Calculated properties

GaInAl2N4 (C2/m), +0.75% uniaxial strain along [001]
functional: HSE
volume: 9.6 Å³/atom

orthorhombic CdHg$_{4}$S$_{2}$Se$_{3}$ (Imm2)
functional: r²SCAN
volume: 28.1 Å³/atom

Cd2Sn2HgTe5 (P-1)
functional: r²SCAN
volume: 29.6 Å³/atom

CdHg4SeTe4 (Imm2)
functional: r2SCANh
volume: 33.8 Å³/atom

trigonal Ba$_{3}$FeTa$_{2}$O$_{9}$ (P$\bar{3}$m1), +1.5% isotropic strain within the (0001) plane
functional: r2SCAN+rVV10
volume: 13.8 Å³/atom

orthorhombic Cu$_{2}$SnTe$_{3}$ (Cmc2$_{1}$), +2% isotropic strain within the (001) plane
functional: GGA-PBEsol
volume: 28.7 Å³/atom

cubic NiHg$_{3}$ (Pm$\bar{3}$m)
functional: PET-OMat-S (machine-learned potential)
volume: 19.5 Å³/atom

marcasite iron disulphide (Pnnm)
functional: MACE-MPA-0 (machine-learned potential)
volume: 13.3 Å³/atom
measured: volume 13.61 Å³/atom (diffraction)

cubic PuGa$_{3}$ (Pm$\bar{3}$m)
functional: r²SCAN
volume: 19.0 Å³/atom

rhombohedral BaCrF$_{6}$ (R$\bar{3}$m), antiferromagnetic order between adjacent (0001) planes
functional: r²SCAN
volume: 13.8 Å³/atom
measured: BaCrF6 (R-3m): volume 13.83 Å³/atom (diffraction)

orthorhombic Ta$_{4}$PtCu$_{3}$Al$_{4}$ (Amm2), under 10 GPa pressure
functional: MACE-MPA-0 (machine-learned potential)
volume: 14.2 Å³/atom

HgMgSe2 (R3m)
functional: LAK
volume: 28.9 Å³/atom

tetragonal Pt$_{4}$NiCu$_{3}$ (P4/mmm)
functional: GGA-PBEsol
volume: 13.2 Å³/atom

triclinic CaAg$_{2}$PbSSe$_{3}$ (P1), under 2 GPa pressure
functional: GGA-PBEsol
volume: 23.2 Å³/atom

trigonal SnMo$_{3}$Se$_{2}$Te$_{6}$ (P3m1)
functional: r2SCAN+rVV10
volume: 25.8 Å³/atom

tetragonal PbCdSn$_{2}$S$_{4}$ (I4/mmm)
functional: AM05
volume: 23.7 Å³/atom